Q: What does HSE06 give for LiLuTe2 (R-3m)?
A: The magnetic moment is 0.00 μB/atom.

Q: What does r²SCAN+U+rVV10 give for chromous chloride (CrCl₂) (#71)?
A: The computed least direct gap is 2.63 eV.

Task: estimate the r²SCAN+rVV10 result for AgCuF₆ (#148).
Answer: density 5.14 g/cm³ and cohesive energy 2.98 eV/atom

When CoF2 (P42/mnm) is measured, the volume is 11.68 Å³/atom (diffraction).
Task: estimate the r²SCAN+rVV10 result for CoF2 (P-3m1).
Answer: volume 11.8 Å³/atom

Task: estimate the r²SCAN+rVV10 result for Hf₂Br₆Cl (#5).
Answer: density 5.13 g/cm³, energy above competing phases 18 meV/atom and cohesive energy 4.22 eV/atom

Q: What does HSE06 give for Cs₃AuSe₂ (#167)?
A: The formation energy is -1.08 eV/atom.

Task: estimate the PET-MAD, harmonic (on a structure that the potential relaxed and DFT didn't) result for calcium thioaluminate (CaAl₂S₄) (#82).
Answer: lowest optical phonon at Γ (negative if imaginary) by a learned potential 99 cm⁻¹, highest phonon at Γ without the LO shift by a learned potential 469 cm⁻¹, lowest phonon among the waves that double the cell (negative if imaginary) by a learned potential -43 cm⁻¹, most imaginary phonon (negative, or 0 if there is none) by a learned potential -49 cm⁻¹ and top of the phonon spectrum by a learned potential 529 cm⁻¹

As measured, NaTaO3 (Pnma) has a density of 7.127 g/cm³ (single crystal).
Task: estimate the r2SCAN result for orthorhombic NaTaO3 (Pnma).
Answer: density 7.15 g/cm³, energy above competing phases -57 meV/atom and cohesive energy 6.41 eV/atom

Task: estimate the PBE result for Sr3Hg (Pnma).
Answer: volume 44.7 Å³/atom

Q: What does r2SCAN give for ScMg₂Si₂ (#123)?
A: The formation energy is -0.25 eV/atom.

Q: What does r²SCAN+rVV10 give for Sr2CoH5 (I4mm)?
A: The formation energy is -0.54 eV/atom.

Task: estimate the r²SCAN+rVV10 result for UO₂Cl (#65).
Answer: magnetic moment 0.00 μB/atom

Measurements on LaCoO3 (R-3c) find a formation enthalpy of -1232 kJ/mol (powder, 298.15 K, acid solution calorimetry).
Q: What does r²SCAN+U give for lanthanum cobalt oxide (LaCoO₃) (#2)?
A: The formation energy is -2.55 eV/atom.

Task: estimate the r2SCAN result for KLaSe2 (P4/mmm) (no spin).
Answer: bulk modulus 40 GPa

As measured, BaAlF5 (α, orthorhombic, P212121) has a density of 4.53 g/cm³ (powder).
Task: estimate the r2SCAN result for barium pentafluoroaluminate (BaAlF₅) (#4).
Answer: density 4.64 g/cm³, energy above competing phases -2 meV/atom and cohesive energy 5.50 eV/atom

Task: estimate the PBE result for ScTi (#187).
Answer: magnetic moment 0.00 μB/atom

Task: estimate the r²SCAN+rVV10 result for NaMnHS (#9).
Answer: magnetic moment 0.00 μB/atom

Q: What does r2SCAN give for Ti4Al3C2 (P3m1) (remark: the magnetic order is undecided)?
A: The magnetic moment is 0.04 μB/atom.

Task: estimate the PBE result for LaCoSn (#62).
Answer: computed band gap 0.00 eV

Q: What does r2SCAN give for NaCrTiO₄ (#13)?
A: The formation energy is -2.73 eV/atom.

Q: What does r2SCAN give for FeRu₃ (#194)?
A: The magnetic moment is 0.25 μB/atom.

Task: estimate the PBE result for NbBeSi (#129).
Answer: volume 13.2 Å³/atom

Q: What does HSE06 give for Ba₄BiBr₅ (#10)?
A: The computed band gap is 2.05 eV.

Q: What does r2SCAN give for CuCoF6 (Pnn2)?
A: The density is 4.62 g/cm³, the energy above competing phases is 31 meV/atom and the cohesive energy is 3.62 eV/atom.